{"formula": "rock-salt SrO", "sg": "Fm-3m", "xc": "r²SCAN", "enthalpy of formation [eV atom⁻¹]": -3.0, "measured": "formation enthalpy -592 kJ/mol (298 K, Kubaschewski thermochemical tables)"}
{"formula": "As2Sb2S3Te3", "sg": "Cm", "xc": "DFT-LDA", "enthalpy of formation [eV atom⁻¹]": -0.1}
{"formula": "TaC (tantalum carbide)", "sg": "#194", "xc": "GGA-PBEsol", "enthalpy of formation [eV atom⁻¹]": -0.4, "measured": "TaC (Fm-3m): formation enthalpy -34 kcal/mol (298 K)"}
{"formula": "ordered HfS1.5Se0.5", "sg": "#156", "xc": "PBE+D3(BJ)", "enthalpy of formation [eV atom⁻¹]": -1.6}
{"formula": "BaNi2As2 (barium nickel arsenide)", "sg": "#12", "xc": "MS2", "remark": "doubtful: it includes the strain energy of another functional's geometry", "enthalpy of formation [eV atom⁻¹]": -0.6}
{"formula": "CuGe2Zn3O6", "sg": "P4mm", "xc": "GGA-PBE", "remark": "doubtful: it includes the strain energy of another functional's geometry", "enthalpy of formation [eV atom⁻¹]": -0.9}
{"formula": "TaVMoO8 (tantalum vanadium molybdenum oxide)", "sg": "#8", "xc": "GGA-PBEsol", "enthalpy of formation [eV atom⁻¹]": -2.4}
{"formula": "ordered Ba0.5Sr0.5ZrO3", "sg": "#38", "xc": "SCAN", "remark": "doubtful: it includes the strain energy of another functional's geometry", "enthalpy of formation [eV atom⁻¹]": -3.7}
{"formula": "AgTaS3 (silver tantalum sulfide)", "sg": "#161", "xc": "PET-OMAD-S+D3(BJ) (machine-learned potential)", "enthalpy of formation [eV atom⁻¹]": -0.6}
{"formula": "Co-Pt-Ni compound CoPtNi2", "sg": "#65", "xc": "PET-OMat-S (machine-learned potential)", "enthalpy of formation [eV atom⁻¹]": 0.0}
{"formula": "L10 MnPd", "sg": "P4/mmm", "xc": "DFT-LDA", "remark": "not the ground state", "enthalpy of formation [eV atom⁻¹]": 0.1}
{"formula": "In2AlBP4", "sg": "#8", "xc": "PET-OMAD-S (machine-learned potential)", "enthalpy of formation [eV atom⁻¹]": -0.1}